First-principles data

Formula & Symmetry & Case & Theory & Remark & Highest phonon wavenumber at q = 0 (without LO–TO splitting) [cm^-1] & observed \\
\hline
WC-type VN & P-6m2 & - & PET-OMAD-S (machine-learned potential) & without LO-TO splitting & 603 & - \\
Zr₂Pb₂N₃Cl₃ & Pmm2, No. 25 & - & PET-MAD-S 1.6 (machine-learned potential) & doubtful: it relaxed to a cell whose proportions differ from the given one's by over 8%; without LO-TO splitting & 801 & - \\
ordered Zn₀.₂₅Cd₀.₇₅Te & P4̄3m, No. 215 & -3.6% strain along the [110] axis, no transverse cell relaxation & LDA & without LO-TO splitting & 187 & - \\
ordered Sn₀.₂Si₀.₈C & P3m1, No. 156 & - & PBEsol & without LO-TO splitting & 920 & - \\
WHf₃O₈ & P4̄m2, No. 115 & - & PET-OMAD-S (machine-learned potential) & without LO-TO splitting & 658 & - \\
D022 TaAl3 & I4/mmm & - & vdW-DF-C09 & without LO-TO splitting & 366 & - \\
MgCaSeTe & R3m, No. 160 & - & revPBE+D3(BJ) & without LO-TO splitting & 277 & - \\
SnCdNAs & R3m, No. 160 & - & PET-OMAD-S (machine-learned potential) & without LO-TO splitting & 405 & - \\
ordered AlP₀.₅As₀.₂₅Sb₀.₂₅ & P4̄2m, No. 111 & uniaxially strained by -3.6% along [110] & PBE & without LO-TO splitting & 401 & - \\
SnCuO₂ & - & freestanding sheet, +1.5% in-plane biaxial strain & PET-OMAD-S (machine-learned potential) & without LO-TO splitting & 515 & - \\
NaCl-type lutetium bismuthide & - & uniaxially strained by -0.8% along [111] & WC & without LO-TO splitting & 123 & - \\
ordered BaHf₀.₅Zr₀.₅O₃ & Fm3̄m, No. 225 & constrained to the Ba₂ZrTiO₆ lattice & LDA & without LO-TO splitting & 913 & - \\
InAl & R-3m & - & PET-MAD-S 1.6 (machine-learned potential) & without LO-TO splitting & 235 & - \\
SnK₄S₄ & P4̄3m, No. 215 & - & LDA & without LO-TO splitting & 336 & - \\
AlSc₅N₆ & C2/m, No. 12 & - & PET-MAD-S 1.6+D3(BJ) (machine-learned potential) & without LO-TO splitting & 717 & - \\
t-zirconia & - & +2.4% equibiaxial strain in (001) & PBEsol & without LO-TO splitting & 626 & unstrained ZrO2 (tetragonal, P42/nmc): highest zone-centre phonon = 648 cm⁻¹ (powder, Raman spectroscopy) \\
ordered Sn₀.₅Si₀.₅O₂ & P4̄2₁m, No. 113 & - & PBE & without LO-TO splitting & 816 & - \\
LiAlTe₂ (lithium aluminum telluride) & R3̄m, No. 166 & - & PBE & without LO-TO splitting & 329 & - \\
AlScY₂O₆ & P4/mmm, No. 123 & - & SevenNet-0 (machine-learned potential) & without LO-TO splitting & 803 & - \\
PtS₂ (platinum disulfide) & P3̄m1, No. 164 & - & GFN1-xTB (tight binding) & without LO-TO splitting & 244 & PtS2 (P-3m1): highest zone-centre phonon = 343 cm⁻¹ (film, Raman) \\
wurtzite indium antimonide & P6₃mc, No. 186 & +2% equibiaxial strain in (0001), other strain components zero & r2SCAN & without LO-TO splitting & 166 & unstrained InSb (zincblende, F-43m): highest zone-centre phonon = 179.6 cm⁻¹ (300 K, polarized micro-Raman) \\
sphalerite zinc telluride & - & - & MACE-MPA-0 (machine-learned potential) & without LO-TO splitting & 166 & highest zone-centre phonon = 176.8 cm⁻¹ (inelastic neutron scattering at room temperature) \\
LiSrGaP2 & I-4m2 & - & WC & without LO-TO splitting & 438 & - \\
hcp hafnium & - & - & CHGNet 0.3.0 (machine-learned potential) & without LO-TO splitting & 93 & - \\